{"compound": "rhombohedral Br1 In1 Mg1 S2", "space_group": "#166", "method": "HSE06", "computed direct gap E_g^dir [eV]": 3.06}
{"compound": "hexagonal Cl1 Ge1 I1", "space_group": "#186", "method": "HSE06", "computed direct gap E_g^dir [eV]": 3.14}
{"compound": "tetragonal Al1 Au1 Te2", "space_group": "#122", "method": "HSE06", "computed direct gap E_g^dir [eV]": 1.19}
{"compound": "rhombohedral cesium germanium triiodide", "method": "HSE06", "computed direct gap E_g^dir [eV]": 1.09, "experiment": "band gap 1.6 eV"}
{"compound": "MnZn2As2", "space_group": "P-3m1", "method": "HSE06", "computed direct gap E_g^dir [eV]": 1.43}
{"compound": "Ca2PdTiO6", "space_group": "P21/m", "method": "HSE06", "computed direct gap E_g^dir [eV]": 1.82}
{"compound": "SrCaNH", "space_group": "F-43m", "method": "HSE06", "computed direct gap E_g^dir [eV]": 2.42}
{"compound": "rhombohedral Bi2 Lu1 O6 Y1", "space_group": "#146", "method": "HSE06", "computed direct gap E_g^dir [eV]": 4.44}
{"compound": "hexagonal Cs1 I3 Sc1", "space_group": "#194", "method": "HSE06", "computed direct gap E_g^dir [eV]": 1.60}
{"compound": "trigonal Li2 N2 Pt1", "space_group": "#164", "method": "HSE06", "computed direct gap E_g^dir [eV]": 2.70}
{"compound": "tetragonal N2 Sr2 Zn1", "space_group": "#139", "method": "HSE06", "computed direct gap E_g^dir [eV]": 1.69, "bandgap calculated with spin–orbit coupling (SOC) [eV]": 1.65}
{"compound": "Cs2ZrI6", "space_group": "P63mc", "method": "HSE06", "computed direct gap E_g^dir [eV]": 2.62}
{"compound": "triclinic As1 O6 Sb3", "space_group": "#2", "method": "HSE06", "computed direct gap E_g^dir [eV]": 3.33}
{"compound": "trigonal As1 Br3 Ca1 Sn1", "space_group": "#156", "method": "HSE06", "computed direct gap E_g^dir [eV]": 2.01}
{"compound": "CsSnCl3", "space_group": "R3c", "method": "HSE06", "computed direct gap E_g^dir [eV]": 3.47, "experiment": "CsSnCl3 (cubic perovskite, Pm-3m): band gap 2.83 eV (powder, 300 K, UV-visible diffuse reflectance)"}
{"compound": "rhombohedral Mg1 O6 Sn2 Sr1", "space_group": "#146", "method": "HSE06", "computed direct gap E_g^dir [eV]": 4.41, "crystallographic density D_x [g cm⁻³]": 5.83, "energy relative to the most stable decomposition products [meV per atom]": 61}
{"compound": "orthorhombic Ag1 F4 Li1", "space_group": "#55", "method": "r2SCAN", "computed direct gap E_g^dir [eV]": 1.71}
{"compound": "rhombohedral Be3 Na2 O4", "space_group": "#155", "method": "r2SCAN", "computed direct gap E_g^dir [eV]": 4.19}
{"compound": "trigonal N2 Se1 Th2", "space_group": "#164", "method": "HSE06", "computed direct gap E_g^dir [eV]": 2.47, "crystallographic density D_x [g cm⁻³]": 9.44, "energy relative to the most stable decomposition products [meV per atom]": -312, "experiment": "density 9.43 g/cm³ (Ce2O2S type, X-ray density, X-ray diffraction)"}
{"compound": "monoclinic rubidium hexatitanate", "space_group": "#12", "method": "HSE06", "computed direct gap E_g^dir [eV]": 4.56, "crystallographic density D_x [g cm⁻³]": 4.07, "energy relative to the most stable decomposition products [meV per atom]": -10}
{"compound": "cubic C4 Co1 Na1 O4", "space_group": "#215", "method": "HSE06", "computed direct gap E_g^dir [eV]": 5.49}
{"compound": "tetragonal Hg2 O9 P2 Ti2", "space_group": "#87", "method": "HSE06", "computed direct gap E_g^dir [eV]": 2.14}
{"compound": "orthorhombic P2 S4 Se2 Ti1", "space_group": "#43", "method": "r2SCAN", "computed direct gap E_g^dir [eV]": 1.51}
{"compound": "Hg2Sn3S8", "space_group": "R-3m", "method": "HSE06", "computed direct gap E_g^dir [eV]": 1.59}